Simulation summary

Calculations on B2 strontium telluride with MS2 yield a volume of 33.6 Å³ per atom. Calculations on C1 Ge3 Pb3 Sn1 in P3m1, no. 156 with rMS-RPBEl yield a volume of 28.1 Å³ per atom. With r2SCAN+rVV10, we obtain for Ag2 Ge1 Mo1 N4 in I-4, no. 82 a harmonic average of the effective mass of holes over crystal directions of 1.116 m_e. Calculations on MgNiCuZn intermetallic in F-43m, no. 216 (at 2.5 GPa) with HSE06 yield an average DOS within approximately ±0.2 eV of the Fermi level of 0.311 states/eV per atom and an avg. Fermi velocity v_F of 10.57 10⁵ m/s. Calculations on wolframite-type ScTaO4 in P2/c (+1% uniaxial strain along [100]) with HSE06 yield a computed E_g^dir of 5.776 eV. With r2SCAN+D3(BJ), we obtain for SrCu4P2 in R-3m a volume of 15.3 Å³ per atom. With PBEsol, we obtain for Ca3 Ga3 Ge2 O14 Sb1 in P321, no. 150 a ΔE_f of -2.21 eV atom⁻¹. Calculations on Al1 As2 Ga4 P3 in R3m, no. 160 (+3% biaxial strain in the (10-10) plane) with GFN1-xTB (tight binding) yield a volume of 23.6 Å³ per atom. Calculations on As2 Bi1 Sb1 in R3m, no. 160 (+1% uniaxial strain along [1-100]) with optPBE-vdW yield a volume of 30.1 Å³ per atom. With r2SCAN, we obtain for TiCoCuIn intermetallic in F-43m, no. 216 an average DOS within approximately ±0.2 eV of the Fermi level of 0.925 states/eV per atom and an avg. Fermi velocity v_F of 2.490 10⁵ m/s. With r2SCAN+rVV10, we obtain for Hf1 Se2 Te2 Zr1 in P-3m1, no. 164 a volume of 28.0 Å³ per atom. With PBEsol, we obtain for CaMgIn2 intermetallic in Fm-3m, no. 225 a bulk modulus K of 42 GPa. With r2SCAN, we obtain for LaSF (lanthanum fluorosulfide) in P-6m2, no. 187 a ΔE_f of -3.42 eV atom⁻¹. With HISS, we obtain for FeMn4 in I4/m (at 8 GPa) a volume of 15.4 Å³ per atom. With LDA, we obtain for wurtzite gallium arsenide in P6_3mc, no. 186 a volume of 22.3 Å³ per atom. As measured, GaAs (F-43m) has a volume of 22.59 Å³/atom (diffraction). With r2SCAN, we obtain for Ba2IrO4 (barium iridium oxide) in I4/mmm, no. 139 (-0.5% biaxial strain in the (110) plane) an average DOS within approximately ±0.2 eV of the Fermi level of 0.501 states/eV per atom, a strain energy per atom of 0.519 meV atom⁻¹ and a direction-averaged in-plane stress σ_ip (positive for tension) of -1.120 GPa. Calculations on MgHfPtZn intermetallic in F-43m, no. 216 (at 5 GPa) with HSE06 yield a softest optical mode frequency at q = 0 (negative if unstable) of 103.3 cm-1. Calculations on SnTe2 (tin ditelluride) in Pnnm, no. 58 with r2SCAN+SOC yield an average DOS within approximately ±0.2 eV of the Fermi level of 0.256 states/eV per atom. With PBEsol, we obtain for MgCa2S3 in Immm a computed energy band gap of 2.43 eV. With SevenNet-l3i5 (machine-learned potential), we obtain for Ta2WAl3 in R-3m a volume of 16.3 Å³ per atom. Calculations on ScCdSn intermetallic in Cmcm, no. 63 with PBEsol yield a volume of 21.7 Å³ per atom. With WC, we obtain for LaY2Al9 intermetallic in R-3m, no. 166 an average DOS within approximately ±0.4 eV of the Fermi level of 0.504 states/eV per atom. Calculations on Cd1 Hg1 Se1 Te1 in P3m1, no. 156 with r2SCANh yield a computed E_g^dir of 0.291 eV. Calculations on Ta3W in P2/m with AM05 yield a computed energy band gap of 0.00 eV.